Q: What does DFT (r2SCAN) give for hexagonal Mn$_2$MgC (P6$_3$/mmc)?
A: The mean atomic volume is 12.8 Å³ per atom.

Q: What does r2SCAN+rVV10 give for SrAg2Sb2 (I4/mmm)?
A: The mean atomic volume is 26.1 Å³ per atom.

Q: What does r2SCAN+rVV10 give for monoclinic DyNa$_3$I$_6$ (C2)?
A: The mean atomic volume is 37.3 Å³ per atom.

Q: What does DFT (r2SCAN) give for monoclinic BiSc$_8$Sb$_2$ (C2/m)?
A: The mean atomic volume is 23.5 Å³ per atom.

Q: What does DFT (r2SCAN) give for SrPtZn11 (C2/m)?
A: The mean atomic volume is 16.0 Å³ per atom.

Task: estimate the DFT (r2SCAN) result for LaRuPd2Al4 (R-3m).
Answer: mean atomic volume 17.9 Å³ per atom

Task: estimate the r2SCAN+rVV10 result for monoclinic C$_4$H$_{14}$MgN$_2$O$_{10}$P$_2$ (P2$_1$).
Answer: mean atomic volume 8.5 Å³ per atom
Experimentally, C4H14MgN2O10P2 (P21) has a volume of 8.85 Å³/atom (293 K, diffraction).

Q: What does DFT (r2SCAN) give for YSc4Pd5 (P4/mmm)?
A: The mean atomic volume is 18.5 Å³ per atom.

Task: estimate the DFT (r2SCAN) result for CaPtAs (P-6m2).
Answer: mean atomic volume 21.4 Å³ per atom

Q: What does DFT (r2SCAN) give for tetragonal Fe$_5$V$_4$Nb (P4/mmm)?
A: The mean atomic volume is 13.0 Å³ per atom.

Q: What does DFT (r2SCAN) give for tetragonal Pd$_3$IrCa$_2$Sb$_4$ (P$\bar{4}$m2)?
A: The mean atomic volume is 22.3 Å³ per atom.

Q: What does r2SCAN+rVV10 give for orthorhombic AuLa$_2$As (Cmcm)?
A: The mean atomic volume is 28.6 Å³ per atom.

Task: estimate the DFT (r2SCAN) result for orthorhombic Pd$_5$RhZr$_2$ (Pbam).
Answer: mean atomic volume 15.8 Å³ per atom

Q: What does r2SCAN+U give for Mg3MnO4 (Pmmm)?
A: The mean atomic volume is 9.8 Å³ per atom.

Q: What does r2SCAN+rVV10 give for Pb5SnS6 (C2/m)?
A: The mean atomic volume is 25.9 Å³ per atom.

Task: estimate the r2SCAN+rVV10 result for orthorhombic EuLiSb (Pnma).
Answer: mean atomic volume 25.6 Å³ per atom

Task: estimate the DFT (r2SCAN) result for Ni3Pt2 (Pm).
Answer: mean atomic volume 12.8 Å³ per atom

Task: estimate the DFT (r2SCAN) result for tetragonal ordered Ta$_{2.5}$Nb$_{0.5}$Pt (P$\bar{4}$m2).
Answer: mean atomic volume 17.2 Å³ per atom

Task: estimate the r2SCAN+U+rVV10 result for C12H16I3KMnO15 (No. 1).
Answer: mean atomic volume 11.7 Å³ per atom
In experiments on it, the volume is 12.11 Å³/atom (296 K, diffraction).

Task: estimate the DFT (r2SCAN) result for orthorhombic Ir$_5$CrV$_2$ (Pbam).
Answer: mean atomic volume 13.8 Å³ per atom

Q: What does r2SCAN+rVV10 give for Ba2In5As5 (Pnma)?
A: The mean atomic volume is 28.3 Å³ per atom.
Measurements on it find a volume of 28.03 Å³/atom (293 K, diffraction).

Q: What does DFT (r2SCAN) give for BaLaMg2Sn2 (P-3m1)?
A: The mean atomic volume is 31.3 Å³ per atom.

Task: estimate the DFT (r2SCAN) result for cubic Mn$_5$Se$_8$ (F$\bar{4}$3m).
Answer: mean atomic volume 22.3 Å³ per atom

Q: What does DFT (r2SCAN) give for tetragonal Al$_2$PdNi$_3$Hf$_2$ (P$\bar{4}$m2)?
A: The mean atomic volume is 14.4 Å³ per atom.

Q: What does r2SCAN+U give for hexagonal MnErO$_3$ (P6$_3$cm)?
A: The mean atomic volume is 12.1 Å³ per atom.
Experiment gives it a volume of 12.32 Å³/atom (293 K, diffraction).

Q: What does DFT (r2SCAN) give for monoclinic Zn$_3$Cr$_4$Sc$_2$C$_3$ (C2/c)?
A: The mean atomic volume is 12.5 Å³ per atom.

Task: estimate the DFT (r2SCAN) result for tetragonal Ni$_7$MnSb$_2$As$_2$ (I4/mmm).
Answer: mean atomic volume 15.2 Å³ per atom

Q: What does DFT (r2SCAN) give for monoclinic Rh$_5$RuB$_4$ (C2/m)?
A: The mean atomic volume is 11.1 Å³ per atom.

Task: estimate the DFT (r2SCAN) result for monoclinic Al$_2$AuCu$_8$ (C2/m).
Answer: mean atomic volume 12.6 Å³ per atom

Task: estimate the DFT (r2SCAN) result for Sc3Pd3Ge2Si (P-62m).
Answer: mean atomic volume 16.8 Å³ per atom

Q: What does r2SCAN+U give for trigonal MnGeTeO$_6$ (P312)?
A: The mean atomic volume is 11.3 Å³ per atom.

Task: estimate the r2SCAN+rVV10 result for cubic ReTl$_2$Cl$_6$ (Fm$\bar{3}$m).
Answer: mean atomic volume 25.7 Å³ per atom